DFT results

Formula; Space group; System; expt.; Theory; Result
CaHfN2; R-3m; -; -; r2SCAN+rVV10; E_f -1.9 eV/atom
RbNa(N3)2; C2/m; -; -; r²SCAN; E_f -0.1 eV/atom
KTlI2; Cm; -; -; r²SCAN; total magnetic moment per atom 0.0 μB per atom
LiBa2SrN; Cmcm; -; -; r2SCAN+rVV10; E_f -0.4 eV/atom
Cs2PdF6; Fm-3m; -; -; r²SCAN; "elastic shear modulus 7 GPa; Young's modulus 19 GPa"
LiThAs; I4/mmm; -; -; r²SCAN; "mass density 7.64 g/cc; energy relative to the most stable decomposition products 67 meV atom⁻¹; cohesive energy 4.47 eV/atom; density of states at the Fermi level 0.41 per eV per atom"
LiCrVO6; P1; -; -; r2SCAN+U; cell volume per atom 16 Å3/atom
Ba3CuCoVO8; Cm; -; -; r²SCAN; cell volume per atom 15 Å3/atom
KZnN; I4/mmm; -; -; r²SCAN; cell volume per atom 22 Å3/atom
Ba3Fe3O8; P-3m1; -; -; r²SCAN; E_f -2.3 eV/atom
K2AuAs; Cmcm; -; -; r2SCAN+rVV10; E_f -0.6 eV/atom
Ca3C3Cl2; C2/m; -; -; r2SCAN+rVV10; cell volume per atom 19 Å3/atom
FeOCl·H2O; Aem2; -; -; r2SCAN+rVV10; total magnetic moment per atom 0.0 μB per atom
Sc3Pd2CuAl3; P-62m; -; -; r²SCAN; bulk modulus B0 113 GPa
HfOsSi; Amm2; -; -; r²SCAN; cell volume per atom 16 Å3/atom
Li4NbS2Cl3; P-6m2; -; -; HSE06+D3; cell volume per atom 15 Å3/atom
Ta2Mo2O11; R-3m; -; -; r2SCAN+D4; cell volume per atom 15 Å3/atom
CdGeP2 chalcopyrite; -; start: HSE06; band gap = 1.8 eV; G₀W₀@HSE06; "minimum direct G0W0 band gap (HSE06 starting point) 1.84 eV; Eg^dir − Eg (HSE06+G0W0) 0.00 eV"
LiTlO2; P3m1; -; -; HSE; calculated energy gap 2.1 eV
cristobalite-type BPO4; I-4; -; bulk modulus = 56 GPa (powder, high-pressure X-ray diffraction); GGA-PBE; bulk modulus B0 59 GPa
PbCu2O3; Cmme; -; -; r²SCAN; calculated energy gap 0.8 eV
RhOCl2; Immm; -; -; r2SCAN+rVV10; "mass density 4.39 g/cc; cohesive energy 3.51 eV/atom; density of states at the Fermi level 0.217 per eV per atom"
LiBeP; F-43m; -; LiBeP (anti-PbFCl type, P4/nmm): density = 1.98 g/cm³; r²SCAN; "mass density 2.02 g/cc; energy relative to the most stable decomposition products 81 meV atom⁻¹; cohesive energy 3.51 eV/atom"
Ca3WO6; R-3; -; Ca3WO6 (P21/c): formation enthalpy = -2930 kJ/mol (298 K, thermochemical tables); r2SCAN+U; E_f -3.1 eV/atom
Cs4Cu2Cd5Se8; I222; -; -; r2SCAN+rVV10; cell volume per atom 29 Å3/atom
LiFeN; Pmn21; -; -; r²SCAN; E_f -0.4 eV/atom
half-Heusler MnPtSn; F-43m; -; -; GGA-PBE; "mass density 10.20 g/cc; energy relative to the most stable decomposition products 78 meV atom⁻¹; cohesive energy 4.51 eV/atom; density of states at the Fermi level 0.68 per eV per atom"
CsCl-type KCl; -; -; KCl (phase not stated): band gap = 8.7 eV (crystal band edge); DD-RSH-CAM; calculated energy gap 8.7 eV
LuRhAs; P-62m; -; -; r²SCAN; "mass density 11.18 g/cc; cohesive energy 5.41 eV/atom; density of states at the Fermi level 0.64 per eV per atom"
CsGaSi3As4; Cm; -; -; r²SCAN; bulk modulus B0 35 GPa
α-AgGaO2; -; -; -; r²SCAN; E_f -1.4 eV/atom
MnPdAs; Pnma; -; -; r²SCAN; "largest atomic magnetic moment 4.08 μB; net magnetization 0.97 T; abs((N_↑ − N_↓)/(N_↑ + N_↓)) at EF 89 %"